MACE-MPA-0 (machine-learned potential) gives Ga3AsBi2 (space group Imm2) a volume of 29.5 Å³/atom.
GGA-PBEsol predicts that a freestanding sheet of SnSeTe (constrained to the MoSeTe lattice) has a mean distance to the nearest neighbour of 2.811 Å, a height between the outermost atoms of 5.441 Å and a mean distance from the Sn site to its 6 nearest neighbours of 3.149 Å.
CHGNet 0.3.0 (machine-learned potential) gives cubic zinc(II) sulfide (+1% equibiaxial strain in (111), other strain components zero) an energy relative to the unstrained cell of 1.522 meV/atom and a mean in-plane stress, positive in tension of 1.266 GPa.
SevenNet-0 (machine-learned potential) gives fcc platinum a bulk modulus of 251 GPa. Measurements on it find a bulk modulus of 279 GPa.
r²SCAN gives tetragonal LaPd₂Ge₂ (lanthanum palladium germanide) (space group #139) (uniaxial strain ∥ [001]: -1.5%) a mean transverse strain of 0.586 %.
r²SCAN gives NbMo3N4 (space group P-6m2) (remark: doubtful: the average over energy may be far from the value at the Fermi level itself, and can even change the other way) a density of states within about 0.4 eV of the Fermi level of 0.441 states/eV per atom.
GGA-PBEsol predicts that trigonal CsTlTiF₆ (cesium thallium titanium fluoride) (space group #156) (-3% strain along [112̄0], no Poisson relaxation) has a mean distance to the nearest neighbour of 2.114 Å, a shortest distance from Tl to its first shell of neighbours of 2.867 Å and a longest distance from Tl to its first shell of neighbours of 3.056 Å.
r²SCAN gives orthorhombic YSc₂In₂N₅ (yttrium scandium indium nitride) (space group #63) a volume of 12.7 Å³/atom.
PET-OMAD-S (machine-learned potential) gives stannite-type CuZn₂InSe₄ a formation energy of -0.53 eV/atom.
GGA-PBEsol predicts that a freestanding sheet of HfSSe (+0.8% in-plane biaxial strain) has an electron affinity of 5.18 eV.
MS2 predicts that trigonal GeTa₄C₄Sn (space group #156) (+3.38% [112̄0]/[11̄00] shear strain) has a density of states within about 0.2 eV of the Fermi level of 0.300 states/eV per atom.
GGA-PBEsol gives HfWNbC3 (space group P-3m1) (at 15 GPa) a density of states within about 0.4 eV of the Fermi level of 0.334 states/eV per atom.
LDA predicts that tetragonal HgCdSeTe (space group #123) has a formation energy of -0.22 eV/atom.
GGA-PBE gives monoclinic Mg₂YNbO₆ (magnesium yttrium niobium oxide) (space group #9) a theoretical band gap of 3.48 eV.
HSE06@PBE gives B2 caesium chloride (+0.75% isotropic strain within the (110) plane) a theoretical band gap of 6.23 eV. In experiments on unstrained CsCl (Pm-3m), the band gap is 8.3 eV.
r2SCAN+D3(BJ) predicts that LiBGeO4 (space group I-4) (-2.4% biaxial strain in the (001) plane) has a volume of 9.6 Å³/atom. When unstrained LiBGeO4 (I-4) is measured, the volume is 9.99 Å³/atom (diffraction).